ErMn2Si2 (space group #139)
functional: DFT (PBEsol)
lattice constant a: 3.833 Å
lattice constant c: 10.20 Å
density: 7.387 g/cm³
mean distance to the nearest neighbour: 2.462 Å
shortest distance between two atoms: 2.334 Å
experiment: a = 3.905, c = 10.42 Å (293 K, powder diffraction)

Li4Mg2SiGe (space group Cmm2), P substituting for Si, 1 in 4
functional: DFT (r2SCAN)
lattice constant a: 8.994 Å
lattice constant b: 8.993 Å
lattice constant c: 6.362 Å
mean distance from the doped site to its 14 nearest neighbours: 2.982 Å
change in volume per atom: -0.375 %